HSE06 hybrid DFT run on HoRh2 in #227 finished: mean atomic volume = 17.2 Å^3/atom; vs experiment: volume = 17.06 Å³/atom (diffraction)
r2SCAN+D3 run on γ′-Fe4N in Pm-3m finished: mean atomic volume = 10.8 Å^3/atom; vs experiment: Fe4N (P-43m): volume = 10.89 Å³/atom (diffraction)